Simulation summary

Within DFT-PBEsol, Pb3NP (Pm-3m) (remark: without LO-TO splitting) is found to have a top optical phonon of 105 cm⁻¹.

RuNiGe2 (ruthenium nickel germanide) (P2_1/m) (ε_biax = -1.2% in the (001) plane) was studied in PET-MAD-S 1.6 (machine-learned potential), where its volume equals 14 Å³ per atom.

Within PET-MAD-S 1.6 (machine-learned potential), TiTaSi2 (titanium tantalum silicide) (Pmm2) (at a pressure of 2.5 GPa) is found to have a volume of 15 Å³ per atom.

Within DFT-PBEsol, a sheet of GaBCO (using the AlBCO cell parameters) (remark: doubtful) is found to have an ionization potential of 6.1 eV.

Measurements on GaAs (F-43m) find a volume of 22.59 Å³/atom (diffraction). WZ GaAs was studied in PBE+D3(BJ), where its volume equals 23 Å³ per atom.

Within DFT (LDA), Ti3Nb2N5 (titanium niobium nitride) (R-3m) (at a pressure of 12 GPa) is found to have a computed band gap of 0.0 eV.

PdCuAuSn (Pmm2) (-3.6% biaxial strain in the (100) plane) was studied in DFT-r2SCAN, where its lattice constant a equals 4.714 Å, its lattice constant b equals 5.774 Å, its lattice constant c equals 4.678 Å, its density equals 12.67 g/cm³, its mean distance to the nearest neighbour equals 2.693 Å and its shortest distance from Pd to its first shell of neighbours equals 2.690 Å.

Within PBEsol+D3(BJ), the Na-Pb compound NaPb5 (P-42_1m) (using the NaSn5 cell parameters) is found to have a density of states within about 0.4 eV of the Fermi level of 0.474 states/eV per atom.

Within PET-MAD-S 1.6 (machine-learned potential), TiHfCN (P4/mmm) (ε_biax = +2% in the (001) plane) is found to have a lowest optical phonon at the zone centre (negative if imaginary) of 191.9 cm⁻¹.

Y2Ge2Te5 (P-3m1) was studied in DFT (LDA), where its mean electron mass equals 0.17 electron masses.

In2Al2BAs5 (Cm) (ε_biax = -1% in the (001) plane) was studied in PET-OMat-S+D3(BJ) (machine-learned potential), where its energy relative to the unstrained cell equals 1.593 meV/atom and its mean in-plane stress, positive in tension equals -1.147 GPa.

Experimentally, InP (P63mc) has a band gap of 1.42 eV (nanostructure, 300 K, photoluminescence). Within DFT-HSE06, wurtzite InP is found to have a computed smallest direct gap of 1.719 eV.

Ag2TaNbO6 (R3) (-2% biaxial strain in the (0001) plane) was studied in MACE-MPA-0 (machine-learned potential), where its volume equals 12 Å³ per atom.

Ba3ZrTi2O9 (Pmm2) (-2.4% uniaxial strain along [010]) was studied in DFT-PBEsol, where its volume equals 13 Å³ per atom.

Within DFT-PBEsol, SnPbGe2 (tin lead germanide) (Pmm2) (ε_biax = -0.8% in the (100) plane) is found to have a longest distance from Pb to its first shell of neighbours of 2.855 Å and a strain normal to the (100) plane of 0.816 %.

Within PBE+D3(BJ), ZrTiI8 (C2) is found to have a computed band gap of 1.0 eV.

In experiments on ZrNi2 (Fd-3m), the volume is 13.78 Å³/atom (diffraction). C15 ZrNi2 was studied in PET-MAD-S 1.6 (machine-learned potential), where its volume equals 14 Å³ per atom.

GaVC2 (gallium vanadium carbide) (P3m1) was studied in DFT-PBE (remark: doubtful: the average over energy may be far from the value at the Fermi level itself, and can even change the other way), where its density of states within about 0.4 eV of the Fermi level equals 0.355 states/eV per atom.

Sn2PtS5Se (Cm) ((100)-plane biaxial strain: +3%, cell clamped out of plane) was studied in DFT-PBE, where its computed smallest direct gap equals 1.075 eV.

Within vdW-DF-cx, SnGeSeTe (R3m) (+2% axial strain in the [0001] direction) is found to have an energy relative to the unstrained cell of 1.188 meV/atom and a uniaxial stress, positive in tension of 0.730 GPa.

Mg5Sn2O7 (C2/m) was studied in DFT-PBE, where its mean electron mass equals 0.40 electron masses.

AuInSeTe (P3m1) (at a pressure of 8 GPa) was studied in DFT-HSE06, where its computed band gap equals 0.0 eV.

Within DFT-PBE, GaTaO4 (Pmc21) is found to have a hole mass (harmonic mean over directions) of 2.471 m_e.

ScNbSi (scandium niobium silicide) (Fmmm) was studied in DFT-PBEsol, where its density of states within about 0.2 eV of the Fermi level equals 0.602 states/eV per atom.